Computed values

Compound	Space group	Case	Theory	Volume [Å³/atom]	measured
niobium diselenide (NbSe$_2$)	P6$_3$mc	-	rev-vdW-DF2	22	NbSe2 (P-6m2): volume = 21.56 Å³/atom (diffraction)
C$_{16}$H$_{12}$N$_8$Se$_2$	P$\bar{1}$	at 3 GPa	PET-MAD-S 1.6+D3(BJ) (machine-learned potential)	9	-
Pt$_4$AsN$_7$	R3	-	PBEsol	10	-
Sr2NiAuAl4	Amm2	-2% biaxial strain in the (001) plane	MACE-MPA-0 (machine-learned potential)	21	-
Mg$_6$Pd$_2$AlGa	Pmm2	+0.5% uniaxial strain along [010]	PBEsol	19	-
CaAgTe$_2$	P4/mmm	-	WC	28	-
B6NP5	Pmm2	-3% biaxial strain in the (001) plane	r²SCAN	10	-
cadmium germanium phosphide (CdGeP$_2$)	Cm	-	PET-OMAD-S (machine-learned potential)	23	CdGeP2 (I-42d): volume = 22.15 Å³/atom (diffraction)
VAu	P4/mmm	+3% uniaxial strain along [001]	r²SCAN	15	-
LaCuSb	P6$_3$/mmc	-	r²SCAN	25	-
Ca$_6$SnSiO$_2$	P4/mmm	+1.2% biaxial strain in the (110) plane	SevenNet-l3i5 (machine-learned potential)	22	-
Zr3Pt2NiGe3	P3m1	+1% biaxial strain in the (11-20) plane	r²SCAN+SOC	19	-
VNb$_5$Sn$_2$	P$\bar{4}$m2	-	PBEsol	18	-
MnZnGa$_4$O$_8$	F$\bar{4}$3m	-1% biaxial strain in the (111) plane	PBEsol	10	-
Ba$_2$RuZnN	P4/mmm	-	LDA	24	-
TiSb2O6F2	P-3m1	-	r²SCAN+D3(BJ)	14	-
Co2NiSn	P4/mmm	-	PBEsol	12	-
Y$_5$P$_4$S	Immm	-	r²SCAN	23	-
Fe7Pt	Cmmm	-	PET-OMat-S (machine-learned potential)	12	-
beta-tellurium dioxide	Pbca	-0.8% uniaxial strain along [001]	rev-vdW-DF2	15	unstrained TeO2 (Pbca): volume = 15.36 Å³/atom (diffraction)
Lu$_3$SbO$_3$	C2/m	-	SevenNet-l3i5 (machine-learned potential)	18	-
V3Ta5	P4/mmm	-	PET-OMat-S (machine-learned potential)	17	-
W$_4$Ta$_3$Mo$_9$	Pm$\bar{3}$m	+2.4% biaxial strain in the (110) plane	EAM (force field)	17	-
BaBi$_2$Al$_2$O$_7$	R32	-	SevenNet-0 (machine-learned potential)	18	-